Simulation summary

Formula, Space group, System, Functional, Remark, Theoretical direct band gap [eV], lab value
ZrSeTe, P21/m, "isolated sheet, 2-layer", r²SCAN-L, doubtful: the gap is so narrow that the bands may be crossed or inverted, 0.223, -
BiAsS3, Pnma, "(001) surface, 6.5 Å film", HSE06, -, 2.204, -
LiCNS, Pnma, "(0 1 0)-oriented surface, 7.3 Å thick film", HSE06, "doubtful: the cells may differ in a second way, such as a distortion that only some of them made, so their differences needn't come from the stated change", 5.488, -
KO, Cmce, -, HISS, -, 4.965, -
Ca2Ni3O8, C2/m, "(1 1 0)-oriented surface, 5.0 Å thick film", HSEsol, -, 1.944, -
MoO2Cl2, Cc, "isolated sheet, 2-layer", HISS, -, 3.718, -
Li2O, -, "film with its surfaces parallel to the (311) planes, approximately 14 Å thick, with Ag on the outermost Li sites", HSE06, -, 2.131, -
KCaBrI2, P21/m, "(0 1 0)-oriented surface, 9.2 Å thick film", HSE06, -, 4.834, -
In3SeF7, P3m1, "sheet, 2 layers", LDA, -, 2.381, -
PbRuTeO6, P312, "(11-20)-oriented surface, 5.3 Å thick film", PBEsol, -, 0.516, -
ordered HfS0.2Se1.8, Cm, -, HSEsol, -, 1.280, -
In4S3Se3, C2, "(100) surface, 19.6 Å film", HSEsol, -, 0.999, -
FrAgS, Cmcm, "(100) surface, 10.7 Å film", HSE06, -, 2.622, -
ordered Mg0.4Cd0.6S0.2Te0.8, Cm, "(0 1 0)-oriented surface, 9.0 Å thick film", HISS+SOC, -, 2.826, -
LaAs2, P21/c, "(0 0 1)-oriented surface, 10.2 Å thick film", HISS+SOC, -, 1.083, -
SrBiO2Br, P21/m, "(0 1 0)-oriented surface, 10.6 Å thick film", PBEsol, -, 3.103, -
RbMgSbBr6, P312, "(11-20)-oriented surface, 3.5 Å thick film", HSEsol, doubtful: the cell's symmetry or starting geometry may have kept it from a lower structure, 2.841, -
In2Sb4Te9, Cm, "isolated sheet, 2-layer", r²SCAN+D3(BJ), -, 0.475, -
CdHgAsBr, Pmma, "isolated sheet, 2-layer", HISS+SOC, -, 2.416, -
ordered W0.75Mo0.25S1.75Se0.25, Pm, "isolated sheet, 1L", HSE06@PBE, -, 2.242, -
KZnP, P63/mmc, -, HSE06, -, 1.617, -
Ga3Al2N2As3, R3m, "(11-20)-oriented surface, 5.5 Å thick film", PBEsol, -, 0.529, -
YHOSe, P21/m, "(0 1 0)-oriented surface, 5.9 Å thick film", HISS, -, 3.832, -
KLiS, P4/nmm, "(1 0 0)-oriented surface, 8.5 Å thick film", TM, -, 2.320, -
Ag2SiAs2, I-42d, -, sX-LDA, -, 0.521, -
ordered Ga0.75Al0.25As0.75Sb0.25, R3m, "(11-20)-oriented surface, 10.2 Å thick film", HSEsol, -, 1.425, -
BaS3, Aea2, "(1 0 0)-oriented surface, 10.3 Å thick film", HISS+SOC, -, 2.633, "BaS3 (P-421m): optical gap = 2.6 eV (give or take 0.1, at room temperature, from a Tauc plot of transmittance, on a polycrystalline film)"
Ga4NP3, P3m1, "(11-20)-oriented surface, 5.5 Å thick film", r2SCAN, -, 1.470, -
CuPdBiSe3, P212121, -, HSE06, -, 1.216, -
CaHfN2, R-3m, "(11-20)-oriented surface, 11.4 Å thick film", HSE12s, -, 1.677, -
InAl5As6, C2, -, LDA, -, 1.507, -
Zr2TiO6, P42/mnm, "(0 0 1)-oriented surface, 14.1 Å thick film", HSE06, -, 3.971, -